{"compound": "orthorhombic Zn3O2S(100)", "space_group": "Imm2", "system": "3.5 Å thick layer", "method": "PBE+D3(BJ)", "surface energy σ [J m-2]": 0.68}
{"compound": "orthorhombic NiPtGeSi", "space_group": "Pmn2_1", "method": "PBEsol", "unit-cell parameter a [angstrom]": 3.505, "b-axis lattice constant [angstrom]": 5.504, "c-axis length [angstrom]": 5.825, "ρ_calc [g/cc]": 10.48, "nearest-neighbor distance averaged over all atoms [angstrom]": 2.396, "smallest interatomic separation [angstrom]": 2.369}
{"compound": "rhombohedral PbCaF4", "space_group": "R-3m", "system": "neutral lead vacancy, biaxially strained by -1% in the (0001) plane ({111} in cubic notation), cell of 24 atoms", "method": "PBEsol", "mean radial displacement of the defect's first coordination shell (positive outward) [angstrom]": 0.214, "maximum atomic displacement in the host lattice [angstrom]": 0.341}
{"compound": "rhombohedral Zn2Cd3S3Se2", "space_group": "R3m", "method": "PBEsol", "electron effective mass [mₑ]": 0.10}
{"compound": "monoclinic MgCaO4(001)", "space_group": "P2_1/c", "system": "5.2 Å thick layer", "method": "PBE", "remark": "doubtful: it includes the strain energy of another functional's geometry", "surface energy σ [J m-2]": 0.63}
{"compound": "orthorhombic TaLaO4", "method": "revPBE", "remark": "doubtful: it includes the strain energy of another functional's geometry", "ΔHf [eV per atom]": -3.08}
{"compound": "BiSbSe2Te", "system": "sheet", "method": "PBEsol", "unit-cell parameter a [angstrom]": 4.131, "nearest-neighbor distance averaged over all atoms [angstrom]": 2.885, "thickness between the outermost atoms [angstrom]": 7.191, "average nearest-neighbor distance around Se (CN = 3) [angstrom]": 2.825}
{"compound": "LiScS2", "space_group": "R-3m", "system": "P substituting for S, 1 in 14", "method": "MACE-MPA-0 (machine-learned potential)", "substitution energy E_sub [eV]": 2.33}
{"compound": "GaInSTe", "system": "two-dimensional (2D) nanosheet", "method": "PBEsol", "unit-cell parameter a [angstrom]": 3.956, "nearest-neighbor distance averaged over all atoms [angstrom]": 2.582, "thickness between the outermost atoms [angstrom]": 5.041, "average nearest-neighbor distance around Te (CN = 3) [angstrom]": 2.637}
{"compound": "rhombohedral ordered Mg0.75Zn0.25O(11-20)", "space_group": "R-3m", "system": "6.0 Å thick layer", "method": "PBE", "electron affinity (EA) [eV]": 3.43}
{"compound": "3R-NbSe2", "system": "two-dimensional (2D) nanosheet, 3 monolayers", "method": "rev-vdW-DF2", "remark": "doubtful: the k-mesh, or the interpolation on it, may be too coarse", "mean density of states in a window of roughly ±0.2 eV centred on EF [states/eV per atom]": 0.912}
{"compound": "willemite-II Si3N4", "space_group": "I-43d", "system": "Ga substituting for Si, 1 in 12", "method": "PBEsol", "unit-cell parameter a [angstrom]": 6.501, "average nearest-neighbor distance at the 4-coordinate dopant site [angstrom]": 1.900, "change in cell volume per atom [%]": 2.073}
{"compound": "tetragonal SnIn(110)", "space_group": "P4/mmm", "system": "4.7 Å thick layer", "method": "LDA", "mean density of states in a window of roughly ±0.2 eV centred on EF [states/eV per atom]": 0.694}
{"compound": "AlBN2", "space_group": "P3m1", "system": "(11-20) surface, 12.8 Å film", "method": "r2SCAN", "remark": "doubtful: it includes the strain energy of another functional's geometry", "surface energy σ [J m-2]": 0.66}
{"compound": "orthorhombic KO4Cl(001)", "space_group": "Pnma", "system": "3.6 Å thick layer", "method": "PBEsol", "electron affinity (EA) [eV]": 1.67}
{"compound": "orthorhombic Mo2ZrWSe8", "space_group": "Pmm2", "method": "r2SCAN", "mean density of states in a window of roughly ±0.4 eV centred on EF [states/eV per atom]": 0.293}
{"compound": "rock-salt InN", "space_group": "Fm-3m", "system": "(001) surface, 14.0 Å film", "method": "r2SCAN+D4", "remark": "doubtful: it includes the strain energy of another functional's geometry", "surface energy σ [J m-2]": 1.19}
{"compound": "tetragonal Sn5Li2(100)", "space_group": "P4/mbm", "system": "5.1 Å thick layer", "method": "PBEsol", "nearest-neighbor distance averaged over all atoms [angstrom]": 2.908, "vertical distance between the film's topmost and bottommost nuclei [angstrom]": 2.659, "smallest interatomic separation [angstrom]": 2.853}
{"compound": "Ga3PAs2", "space_group": "Imm2", "system": "(100) surface, 7.9 Å film", "method": "revPBE+D3(BJ)", "ionization energy [eV]": 5.01}
{"compound": "cotunnite-type SnCl2", "space_group": "Pnma", "measured": "band gap 3.9 eV (300 K, diffuse reflectance)", "method": "PBE0", "theoretical maximum gap around the Fermi energy [eV]": 4.690, "theoretical HOMO-LUMO energy gap ΔEHL [eV]": 4.690}
{"compound": "NiAs-type VP(11-20)", "space_group": "P6_3/mmc", "system": "11.0 Å thick layer", "method": "r2SCAN", "mean density of states in a window of roughly ±0.2 eV centred on EF [states/eV per atom]": 0.854}
{"compound": "cubic InCuAuCo", "space_group": "F-43m", "method": "LDA", "mean density of states in a window of roughly ±0.4 eV centred on EF [states/eV per atom]": 0.759}
{"compound": "CoPd3", "space_group": "Pm-3m", "system": "(111) surface, 8.9 Å film", "method": "LDA (VWN)", "spin polarization near the Fermi level [%]": -69.92, "largest single-site spin moment (m_max) [μ_B]": 2.134}
{"compound": "CrB-type CaSi(100)", "system": "11.2 Å thick layer", "method": "PBEsol", "nearest-neighbor distance averaged over all atoms [angstrom]": 2.726, "vertical distance between the film's topmost and bottommost nuclei [angstrom]": 9.022, "smallest interatomic separation [angstrom]": 2.356}